Q: What does r²SCAN give for IrRh6Zn (P4/mmm, no. 123)?
A: The lattice constant a is 3.800 Å, the lattice constant c is 7.618 Å, the density is 13.21 g/cm³ and the mean distance to the nearest neighbour is 2.676 Å.

Task: estimate the r²SCAN result for Pd10CdGaAs2 (Pmmm, no. 47) (-0.5% isotropic strain within the (100) plane).
Answer: lattice constant a 4.006 Å, lattice constant b 6.950 Å, lattice constant c 7.931 Å, density 10.50 g/cm³, mean distance to the nearest neighbour 2.566 Å and shortest distance from Cd to its first shell of neighbours 2.820 Å

Q: What does GGA-PBEsol give for PrFeSiGe (Amm2, no. 38) (under uniaxial strain of -3% in the [001] direction)?
A: The lattice constant a is 4.079 Å, the lattice constant b is 4.052 Å, the lattice constant c is 16.27 Å, the density is 7.348 g/cm³, the mean distance to the nearest neighbour is 2.485 Å and the shortest distance from Fe to its first shell of neighbours is 2.260 Å.

Q: What does r²SCAN give for Ir5Au (Cmmm, no. 65) (-1% isotropic strain within the (100) plane)?
A: The lattice constant a is 3.923 Å, the lattice constant b is 11.66 Å, the lattice constant c is 3.841 Å, the density is 21.88 g/cm³, the mean distance to the nearest neighbour is 2.678 Å and the shortest distance from Au to its first shell of neighbours is 2.745 Å.

Q: What does GGA-PBEsol give for CrNi3Te4 (R3m, no. 160) (parallel spin alignment)?
A: The lattice constant a is 7.896 Å, the lattice constant c is 9.675 Å, the density is 7.042 g/cm³ and the mean distance to the nearest neighbour is 2.462 Å.

Measurements on Ti3AlC (Pm-3m) find a = 4.15 Å (ordered fcc).
Task: estimate the r²SCAN result for perovskite Ti3AlC.
Answer: lattice constant a 4.167 Å, density 4.190 g/cm³ and mean distance to the nearest neighbour 2.256 Å

Q: What does r²SCAN give for Fe3Ir (Immm, no. 71)?
A: The lattice constant a is 2.919 Å, the lattice constant b is 4.173 Å, the lattice constant c is 8.338 Å, the density is 11.76 g/cm³ and the mean distance to the nearest neighbour is 2.526 Å.

Q: What does HSE give for Pb5SSe4 (C2/m, no. 12)?
A: The lattice constant a is 14.38 Å, the lattice constant b is 4.332 Å, the lattice constant c is 10.62 Å, the density is 7.985 g/cm³, the mean distance to the nearest neighbour is 3.040 Å and the β of the conventional cell is 119.5 °.

Task: estimate the GGA-PBEsol result for Eu2SnSeTe2 (Immm, no. 71).
Answer: lattice constant a 4.376 Å, lattice constant b 6.303 Å, lattice constant c 13.37 Å, density 6.814 g/cm³ and mean distance to the nearest neighbour 3.079 Å

In experiments on unstrained BaBiO3 (R-3), a = 6.179, c = 15.039 Å (diffraction). In experiments on unstrained BaBiO3 (orthorhombic), the density is 7.88 g/cm³.
Task: estimate the HSE result for rhombohedral BaBiO3 (R-3, no. 148) (under uniaxial strain of -1% in the [0001] direction).
Answer: lattice constant a 6.192 Å, lattice constant c 14.78 Å, density 8.003 g/cm³, mean distance to the nearest neighbour 2.249 Å, shortest distance from Bi to its first shell of neighbours 2.109 Å and longest distance from Bi to its first shell of neighbours 2.302 Å

Task: estimate the HSE result for CsRbLa2O4 (P-6m2) (-2% uniaxial strain along [1-100]).
Answer: lattice constant a 3.691 Å, lattice constant c 13.50 Å, density 5.760 g/cm³, mean distance to the nearest neighbour 2.585 Å, shortest distance from O to its first shell of neighbours 2.434 Å and longest distance from O to its first shell of neighbours 2.465 Å

When unstrained Mg3Nb6O11 (P-3m1) is measured, a = 6.042, c = 7.466 Å (single crystal, single-crystal X-ray diffraction).
Task: estimate the HSE result for Mg3Nb6O11 (P-3m1, no. 164) (-2.25% isotropic strain within the (0001) plane).
Answer: lattice constant a 5.888 Å, lattice constant c 7.567 Å, density 5.893 g/cm³, mean distance to the nearest neighbour 2.016 Å, shortest distance from O to its first shell of neighbours 1.954 Å and longest distance from O to its first shell of neighbours 2.193 Å

Task: estimate the r2SCAN+rVV10 result for PbAt2 (R-3m, no. 166).
Answer: lattice constant a 4.610 Å, lattice constant c 43.63 Å, density 7.780 g/cm³ and mean distance to the nearest neighbour 3.313 Å

Q: What does r²SCAN give for HgSnAs2 (Cm, no. 8)?
A: The lattice constant a is 7.541 Å, the lattice constant b is 4.366 Å, the lattice constant c is 7.460 Å, the density is 6.736 g/cm³, the mean distance to the nearest neighbour is 2.620 Å and the β of the conventional cell is 109.7 °.

Measurements on SO2 (Aea2) find a = 6.07, b = 5.94, c = 6.14 Å (143 K, diffraction, on the paper's own axes). Measurements on SO2 (phase not stated) at ambient pressure find a density of 1.928 g/cm³ (82 K).
Q: What does HSE06+D3 give for SO2 (Aea2, no. 41) (pressurized to 6 GPa)?
A: The lattice constant a is 5.534 Å, the lattice constant b is 5.428 Å, the lattice constant c is 5.513 Å, the density is 2.569 g/cm³, the mean distance to the nearest neighbour is 1.423 Å and the shortest distance from S to its first shell of neighbours is 1.423 Å.

Task: estimate the HSE06+D3 result for NOCl (Pnma, no. 62) (pressurized to 2 GPa).
Answer: lattice constant a 4.989 Å, lattice constant b 3.511 Å, lattice constant c 11.47 Å, density 2.164 g/cm³, mean distance to the nearest neighbour 1.549 Å and shortest distance from O to its first shell of neighbours 1.113 Å

Task: estimate the r²SCAN result for RuCoNiAl3 (P3m1).
Answer: lattice constant a 4.088 Å, lattice constant c 5.015 Å, density 6.854 g/cm³ and mean distance to the nearest neighbour 2.473 Å

Q: What does r²SCAN give for LiVTe2 (P63/mmc, no. 194)?
A: The lattice constant a is 3.710 Å, the lattice constant c is 14.55 Å, the density is 5.995 g/cm³ and the mean distance to the nearest neighbour is 2.765 Å.

Q: What does r²SCAN give for ZrNbZn6 (Amm2, no. 38)?
A: The lattice constant a is 7.872 Å, the lattice constant b is 5.635 Å, the lattice constant c is 16.88 Å, the density is 7.670 g/cm³ and the mean distance to the nearest neighbour is 2.759 Å.

Task: estimate the rVV10 result for C14H6Br2O2 (P-1, no. 2) (pressurized to 6 GPa).
Answer: lattice constant a 6.451 Å, lattice constant b 7.694 Å, lattice constant c 10.72 Å, density 2.670 g/cm³, mean distance to the nearest neighbour 1.254 Å and shortest distance from C to its first shell of neighbours 1.082 Å

Q: What does HSE give for Ag2HfTeO6 (Fm-3m, no. 225)?
A: The lattice constant a is 7.906 Å, the density is 8.303 g/cm³ and the mean distance to the nearest neighbour is 2.095 Å.

Task: estimate the r²SCAN result for InGa2B2Bi5 (R3m, no. 160) (+2.4% isotropic strain within the (0001) plane).
Answer: lattice constant a 4.383 Å, lattice constant c 53.48 Å, density 7.395 g/cm³, mean distance to the nearest neighbour 2.574 Å, shortest distance from In to its first shell of neighbours 2.858 Å and longest distance from In to its first shell of neighbours 2.913 Å

Task: estimate the r²SCAN result for Pb2RuTaO6 (P4/mmm, no. 123) (pressurized to 10 GPa).
Answer: lattice constant a 3.962 Å, lattice constant c 7.890 Å, density 10.62 g/cm³, mean distance to the nearest neighbour 2.100 Å, shortest distance from Ru to its first shell of neighbours 1.981 Å and longest distance from Ru to its first shell of neighbours 2.005 Å

As measured, unstrained NaMgSb (P4/nmm) has a = 4.653 Å.
Task: estimate the GGA-PBEsol result for NaMgSb (P4/nmm, no. 129) (under uniaxial strain of +2% in the [110] direction).
Answer: lattice constant a 4.637 Å, lattice constant c 7.599 Å, density 3.438 g/cm³, mean distance to the nearest neighbour 2.981 Å, shortest distance from Na to its first shell of neighbours 3.161 Å and longest distance from Na to its first shell of neighbours 3.975 Å

Q: What does GGA-PBEsol give for Ti2NbTe4 (C2/m, no. 12) (+2.25% isotropic strain within the (001) plane)?
A: The lattice constant a is 14.60 Å, the lattice constant b is 3.740 Å, the lattice constant c is 6.903 Å, the density is 6.987 g/cm³, the mean distance to the nearest neighbour is 2.752 Å and the shortest distance from Nb to its first shell of neighbours is 2.754 Å.

Task: estimate the r²SCAN result for ZrTaV2GeSi (Pm, no. 6).
Answer: lattice constant a 7.154 Å, lattice constant b 3.618 Å, lattice constant c 7.257 Å, density 8.395 g/cm³, mean distance to the nearest neighbour 2.576 Å and β of the conventional cell 90.08 °

Task: estimate the r²SCAN result for CuInSeS (Cc, no. 9) (ordered P1 structure with 67% unlike-atom pairs).
Answer: lattice constant a 8.010 Å, lattice constant b 8.006 Å, lattice constant c 6.962 Å, density 5.264 g/cm³ and mean distance to the nearest neighbour 2.381 Å

Q: What does HSE give for Pb4MnSe2Te3 (I4mm, no. 107) (+2.4% isotropic strain within the (001) plane) (remark: not the ground state)?
A: The lattice constant a is 4.558 Å, the lattice constant c is 31.17 Å, the density is 7.304 g/cm³, the mean distance to the nearest neighbour is 2.954 Å, the shortest distance from Mn to its first shell of neighbours is 2.628 Å and the longest distance from Mn to its first shell of neighbours is 3.230 Å.

In experiments on CeNi (Cmcm), a = 3.77, b = 10.46, c = 4.37 Å (295 K, on the paper's own axes).
Task: estimate the GGA-PBEsol result for CeNi (Cmcm, no. 63).
Answer: lattice constant a 3.495 Å, lattice constant b 10.60 Å, lattice constant c 4.134 Å, density 8.624 g/cm³, mean distance to the nearest neighbour 2.706 Å and shortest distance from Ni to another atom 2.621 Å

Q: What does r²SCAN give for RhPd (I41/amd, no. 141)?
A: The lattice constant a is 3.856 Å, the lattice constant c is 7.713 Å, the density is 12.13 g/cm³, the mean distance to the nearest neighbour is 2.726 Å, the shortest distance from Pd to its first shell of neighbours is 2.726 Å and the longest distance from Pd to its first shell of neighbours is 2.727 Å.

Task: estimate the r²SCAN result for RuCo2Ni2Si10 (R3m) (+2.4% uniaxial strain along [0001]).
Answer: lattice constant a 3.753 Å, lattice constant c 48.80 Å, density 5.165 g/cm³, mean distance to the nearest neighbour 2.314 Å, shortest distance from Ru to its first shell of neighbours 2.404 Å and longest distance from Ru to its first shell of neighbours 2.587 Å

Q: What does GGA-PBEsol give for FePd6Ni2 (Fmmm) (+1.2% biaxial strain in the (001) plane)?
A: The lattice constant a is 3.867 Å, the lattice constant b is 11.15 Å, the lattice constant c is 11.28 Å, the density is 11.09 g/cm³, the mean distance to the nearest neighbour is 2.572 Å and the shortest distance from Pd to its first shell of neighbours is 2.569 Å.